First-principles data

At the PBEsol level, Al5P4As (space group R3m) shows a mean electron mass of 0.32 electron masses.
According to r²SCAN, h-MgO (space group P6_3/mmc, No. 194) has a lowest optical phonon at the zone centre (negative if imaginary) of 303.4 cm⁻¹ and a mean electronic relative permittivity of 2.824. In the lab, MgO (Fm-3m) shows an electronic permittivity of 2.95 (table mostly at 300 K).
At the r²SCAN level, Al2AsGa6P7 (space group P3m1, No. 156) (+0.75% biaxial strain in the (0001) plane) shows a lattice constant a of 3.893 Å, a lattice constant c of 25.41 Å, a density of 3.803 g/cm³, a mean distance to the nearest neighbour of 2.376 Å, a shortest distance from P to its first shell of neighbours of 2.371 Å and a longest distance from P to its first shell of neighbours of 2.382 Å.
At the PET-MAD-S 1.6 (machine-learned potential) level, CoOPdS (space group R3m, No. 160) (+1% biaxial strain in the (11-20) plane) shows a volume of 12.8 Å³ per atom.
At the GFN1-xTB (tight binding) level, W3ZrS4Se4 (space group P-6m2) (-1.2% biaxial strain in the (0001) plane) (remark: doubtful: it relaxed to a cell whose proportions differ from the given one's by over 8%) shows a calculated band gap of 0.20 eV.
At the PBE0 level, SeZn (space group P6_3mc, No. 186) (on the lattice of MnSe) shows a calculated smallest direct gap of 2.495 eV. In experiments on unstrained SeZn (wurtzite, P63mc), the band gap is 2.8 eV.
At the PBEsol level, NiO (space group R-3m) shows a calculated band gap of 0.73 eV. Experiment gives NiO (R-3m) a band gap of 3.5 eV (4 K, optical reflectivity).
At the PBE level, O6ScY3 (space group P-3m1, No. 164) (on the lattice of ScIn3O6) (remark: doubtful) shows a hole mass (harmonic mean over directions) of 2.857 m_e.